* TiS₂ (titanium disulphide) in R-3m: rev-vdW-DF2 volume 19.1 Å³ per atom; vs experiment: TiS2 (C2/m): volume 39.12 Å³/atom (diffraction)
* ScAlTe₃ in Pmm2, 2 + 2 superlattice: SevenNet-0 (machine-learned potential) volume 39.8 Å³ per atom
* CsAuHgTeSe in Pmma, 2 + 2 superlattice: DFT-r2SCAN volume 35.1 Å³ per atom
* ZnIn₂GeP₄ in I-42m: DFT-HSE06 volume 22.8 Å³ per atom
* MnSeS in P3m1, 1 + 1 superlattice: DFT (LDA) volume 16.4 Å³ per atom
* ordered Mo₀.₇₅W₀.₂₅Te₀.₅S₀.₅Se in Pm, 2 + 2 superlattice: HSE06+D3 volume 20.8 Å³ per atom
* KRbBr2F2 in Cmmm, 1 + 1 superlattice: PET-MAD-S 1.6+D3(BJ) (machine-learned potential) volume 24.8 Å³ per atom
* ordered Sr₁.₅Ca₀.₅AgSb in P-4m2: DFT-HSE06 volume 30.5 Å³ per atom
* La₂NiCuAs₂ in P-6m2: r²SCAN+rVV10 volume 20.8 Å³ per atom
* NbSnAs in P4/nmm: DFT-PBEsol volume 19.5 Å³ per atom
* Fe₂Ga in P-3m1: PET-OMat-S (machine-learned potential) volume 12.5 Å³ per atom
* YLuAg₂Te₄ in P-3m1, 1 + 1 superlattice: DFT-r2SCAN volume 28.5 Å³ per atom
* MnFeNi₄GaSi in P4mm, 2 + 2 superlattice: DFT-PBEsol volume 11.2 Å³ per atom
* SrY₂Se₂S₂ in P2/m, 1 + 1 superlattice: PET-MAD-S 1.6+D3(BJ) (machine-learned potential) volume 28.4 Å³ per atom
* RhPt2AlGa in Cmmm, 2 + 2 superlattice: DFT-r2SCAN volume 14.6 Å³ per atom
* MgYAu2Zn2 in P-3m1: SevenNet-l3i5 (machine-learned potential) volume 19.7 Å³ per atom